According to r2SCAN+rVV10, lanthanum tin selenide (La2SnSe) in I41/amd, no. 141 has a volume per atom of 31.9 A^3/atom.

According to DFT (r2SCAN), ScNb2Pd9 in I4/mmm has a volume per atom of 15.5 A^3/atom.

At the DFT (r2SCAN) level, tantalum iron silicide (Ta4FeSi) in P4/mcc, no. 124 shows a volume per atom of 16.0 A^3/atom.

At the DFT (r2SCAN) level, rubidium palladium hydride (RbPdH) in Cmcm, no. 63 shows a volume per atom of 24.3 A^3/atom.

According to DFT (r2SCAN), intermetallic La2Zn2Al3 in C2/m, no. 12 has a volume per atom of 22.0 A^3/atom.

According to DFT (r2SCAN), yttrium hafnium nitride (YHfN2) in R-3m, no. 166 has a volume per atom of 12.9 A^3/atom.

According to DFT (r2SCAN), intermetallic HfRhIn in P-62m, no. 189 has a volume per atom of 18.4 A^3/atom.

At the DFT (r2SCAN) level, molybdenum chromium carbide (Mo2Cr3C2) in C2/m, no. 12 shows a volume per atom of 10.5 A^3/atom.

At the DFT (r2SCAN) level, ordered Hf0.5Zr1.5Sn in P-4m2, no. 115 shows a volume per atom of 22.9 A^3/atom.

At the DFT (r2SCAN) level, intermetallic Ba2Ag5Zn4 in C2/m, no. 12 shows a volume per atom of 23.5 A^3/atom.

According to DFT (r2SCAN), intermetallic IrSnBi in F-43m, no. 216 has a volume per atom of 23.3 A^3/atom.

At the r2SCAN+rVV10 level, copper cadmium chloride (Cu2Cd3Cl8) in C2/m, no. 12 shows a volume per atom of 22.6 A^3/atom.

According to r2SCAN+U, sodium silver plutonium iodide (NaAgPuI6) in P312, no. 149 has a volume per atom of 40.0 A^3/atom.

According to DFT (r2SCAN), NaCaPO4 in Cmcm has a volume per atom of 12.6 A^3/atom. In experiments on NaCaPO4 (Pna21), the volume is 12.04 Å³/atom (diffraction).

At the r2SCAN+rVV10 level, K2CsBP2 in C2/c, no. 15 shows a volume per atom of 31.1 A^3/atom.

According to DFT (r2SCAN), HfRu6P4 in P-6m2 has a volume per atom of 13.6 A^3/atom.